Calculated properties

With HISS, we obtain for Ca2Au3Si (R-3m) an average volume per atom of 20.2 Å³ per atom.
With Stillinger-Weber (force field), we obtain for CdZn3Se3Te (P3m1) an average volume per atom of 25.2 Å³ per atom.
With r²SCAN, we obtain for ordered Zr0.25Ti0.75S2 (R-3m) an average volume per atom of 20.7 Å³ per atom.
In experiments on unstrained PtSe2 (P-3m1), the volume is 20.18 Å³/atom (diffraction). With HSE06+D3(BJ), we obtain for 1T-PtSe2 (P-3m1) (+1% uniaxial strain along [11-20]) (remark: doubtful: it relaxed to a cell whose proportions differ from the given one's by over 8%) an average volume per atom of 19.1 Å³ per atom.
With rVV10, we obtain for CdAt2 (R-3m) (P = 2 GPa) an average volume per atom of 36.7 Å³ per atom.
Calculations on TiMo4Al3 (I4/mmm) with EAM (force field) yield an average volume per atom of 17.5 Å³ per atom.
Experimentally, AgInTe2 (I-42d) has a volume of 33.02 Å³/atom (diffraction). Calculations on silver indium ditelluride (AgInTe2) (R-3m) with GGA-PBEsol yield an average volume per atom of 26.0 Å³ per atom.
Calculations on Lu2NS (P63/mmc) with PET-OMat-S (machine-learned potential) yield an average volume per atom of 16.5 Å³ per atom.
Calculations on Hf2Ti2O (P-3m1) with GGA-PBEsol yield an average volume per atom of 16.1 Å³ per atom.
With GGA-PBEsol, we obtain for Nb2TaVC2 (Cm) an average volume per atom of 13.0 Å³ per atom.
Calculations on BaSrMo2O8 (I-4m2) with LDA+U yield an average volume per atom of 17.0 Å³ per atom.
When SiC (51-layer polytype, R3m) at ambient pressure is measured, the volume is 10.34 Å³/atom (diffraction). Calculations on 4H-SiC (P63mc) (at 2.5 GPa) with GFN1-xTB (tight binding) yield an average volume per atom of 11.2 Å³ per atom.
With r²SCAN, we obtain for Ta2NbRu (P4/mmm) an average volume per atom of 16.6 Å³ per atom.
Calculations on tantalum diantimonide (TaSb2) (P-1) with GGA-PBEsol yield an average volume per atom of 22.1 Å³ per atom.
With PET-OMat-S (machine-learned potential), we obtain for ordered Cs0.5Rb0.5CaSb (P4mm) an average volume per atom of 43.0 Å³ per atom.
In experiments on CaO (Fm-3m), the volume is 13.92 Å³/atom (298 K, diffraction). With GGA-PBEsol, we obtain for rock-salt burnt lime (Fm-3m) an average volume per atom of 13.6 Å³ per atom.
With GGA-PBEsol, we obtain for ordered Cd0.5Hg0.5S (P-4m2) an average volume per atom of 25.2 Å³ per atom.
Calculations on AgCu5 (P4/mmm) (P = 20 GPa) with BEEF-vdW yield an average volume per atom of 11.8 Å³ per atom.
With MACE-MPA-0 (machine-learned potential), we obtain for Ru4NiPdAl4 (Amm2) (-1% uniaxial strain parallel to [001]) an average volume per atom of 13.5 Å³ per atom.
With PET-OMat-S (machine-learned potential), we obtain for Ni4ZnAs3 (P-6m2) an average volume per atom of 14.3 Å³ per atom.
With SCAN+rVV10, we obtain for V8Ir (I4/mmm) an average volume per atom of 13.0 Å³ per atom.
Calculations on AgZn4 (C2/m) with r²SCAN yield an average volume per atom of 14.8 Å³ per atom.
Calculations on Cu2TlAlOSe3 (P1) with r2SCANh yield an average volume per atom of 20.3 Å³ per atom.
When AlAsO4 (P3121) is measured, the volume is 13.61 Å³/atom (173 K, diffraction). With LAK, we obtain for aluminum orthoarsenate (AlAsO4) (Cmmm) an average volume per atom of 9.1 Å³ per atom.